First-principles data

r²SCAN run on Th2N2Se (I4/mmm), Br substituting for Se, 1 in 5 (remark: doubtful: the moment doesn't fit the electron count, so bands are partly filled on this k-mesh) finished: net spin moment of the cell = 0.875 μB, largest spin moment on one atom = 0.019 μB
GGA-PBEsol run on hexagonal close-packed zinc (remark: doubtful) finished: lattice constant c = 4.783 Å; vs experiment: a = 2.66, c = 4.93 Å
r²SCAN run on SrCdSnH₂ (P3m1, No. 156) finished: bulk modulus = 39 GPa
GGA-PBEsol run on (110)-oriented trichromium silicide surface (Fm-3m, No. 225), 4.0 Å thick film (remark: doubtful) finished: surface energy = 2.6 J/m²
MACE-MPA-0+D3(BJ) (machine-learned potential) run on YScGeSiO7 (P1) finished: transverse speed of sound in a polycrystal = 3.599 km/s, elastic Debye temperature = 513.5 K
GGA-PBE run on La₂TeSO₂ (Aem2, No. 39) finished: mean distance from Te to its nearest neighbour = 2.473 Å
PBE+D3(BJ) run on Ti₂S₂Se (P-3m1, No. 164), two-dimensional crystal, 1-layer slab finished: formation energy = -0.9 eV per atom
LDA run on nickel metavanadate (C2/m, No. 12), two-dimensional crystal, 2 monolayers finished: calculated band gap = 0.6 eV
r²SCAN run on La3ScO6 (Amm2), F substituting for O (next to 5 La, 2 O and 1 Sc), 8.33% F finished: calculated widest gap near the Fermi level = 3.745 eV, calculated gap between filled and empty levels = 0.000 eV
r²SCAN run on TaNbP₂ (Pc, No. 7), Se_P defect (site 2 of 2), substituted fraction x = 1/16 (remark: doubtful) finished: calculated gap between filled and empty levels = 0.000 eV
RPBE run on (0001)-oriented A-type scandium oxide surface, 16.7 Å thick film (remark: doubtful: it includes the strain energy of another functional's geometry) finished: surface energy = 0.2 J/m²
GGA-PBEsol run on Ba₂ZrNbO₆ (P4/mmm, No. 123), Nbᵢ⁰ defect, 30-site supercell finished: largest shift of a host atom = 0.491 Å
PBEsol+D3(BJ) run on NaMgF3 (Cmcm) (remark: doubtful) finished: hole mass (harmonic mean over directions) = 2.133 m_e
AM05 run on (110)-oriented NaCl-type sodium bromide surface, 6.3 Å thick film finished: calculated band gap = 3.7 eV; vs experiment: bulk NaBr (Fm-3m): band gap 7.4 eV
GGA-PBEsol run on Ga2Al2P3Cl3 (C2), (100) surface, 10.2 Å film finished: surface energy = 0.5 J/m²
PBE+D3(BJ) run on Sb4Se5S (Pmn21) finished: density = 5.831 g/cm³, mean distance to the nearest neighbour = 2.657 Å, lattice constant a = 3.966 Å, lattice constant b = 11.68 Å, lattice constant c = 11.24 Å, mean distance from Se to its nearest neighbour = 2.702 Å
GGA-PBEsol run on potassium iodide, film, in (001) orientation,, ≈11 Å thick, K → Cs substitution at the outermost K sites finished: ionization energy = 5.0 eV
GGA-PBEsol run on cobalt sulfarsenide (P2₁3, No. 198) finished: volume = 14 Å³ per atom; vs experiment: CoAsS (Pca21): volume 14.51 Å³/atom (diffraction)
PBE+U run on manganese chromite (F-43m, No. 216) finished: largest spin moment on one atom = 4.561 μB
GGA-PBE run on (001)-oriented rock-salt hafnium nitride surface (Fm-3m, No. 225), 6.7 Å thick film finished: density of states within about 0.2 eV of the Fermi level = 0.322 states/eV per atom
GGA-PBEsol run on cubic Laves phase ZrV₂, Sc_Zr defect, substituted fraction x = 1/8 finished: density of states within about 0.4 eV of the Fermi level = 1.795 states/eV per atom
GGA-PBEsol run on sodium hydride (Fm-3m, No. 225) finished: longitudinal speed of sound in a polycrystal = 5.949 km/s, transverse speed of sound in a polycrystal = 3.751 km/s, elastic Debye temperature = 513.1 K
GGA-PBEsol run on TaNb₂N₃ (Amm2, No. 38), W_Ta defect, substituted fraction x = 1/5 finished: substitution energy = 1.5 eV
MACE-MPA-0 (machine-learned potential) run on cadmium zirconate (R32, No. 155) finished: shear modulus (Hill average) = 34.95 GPa, Young's modulus (Hill average) = 96.17 GPa, elastic constant C11 = 203.6 GPa, elastic constant C12 = 127.2 GPa, elastic constant C13 = 86.35 GPa, elastic constant C33 = 170.9 GPa